{"compound": "KTl(CN)4", "space_group": "No. 88", "method": "r2SCAN+rVV10", "mean atomic volume [Å^3/atom]": 20, "experimental value": "volume = 21.34 Å³/atom (295 K, diffraction)"}
{"compound": "LiHfPd", "space_group": "No. 129", "method": "r2SCAN meta-GGA", "mean atomic volume [Å^3/atom]": 17}
{"compound": "AgAlSiTe4", "space_group": "No. 82", "method": "r2SCAN meta-GGA", "mean atomic volume [Å^3/atom]": 31}
{"compound": "V2WCr", "space_group": "No. 71", "method": "DFT (PBEsol)", "mean atomic volume [Å^3/atom]": 13}
{"compound": "Fe5SiB2", "space_group": "No. 140", "method": "r2SCAN meta-GGA", "mean atomic volume [Å^3/atom]": 10}
{"compound": "KSbP2Se6", "space_group": "No. 4", "method": "r2SCAN+rVV10", "mean atomic volume [Å^3/atom]": 27, "experimental value": "volume = 27.52 Å³/atom (diffraction)"}
{"compound": "Ba2InGaO5", "space_group": "No. 74", "method": "r2SCAN meta-GGA", "mean atomic volume [Å^3/atom]": 16}
{"compound": "Mg2Sn3O8", "space_group": "No. 186", "method": "r2SCAN+U", "mean atomic volume [Å^3/atom]": 12}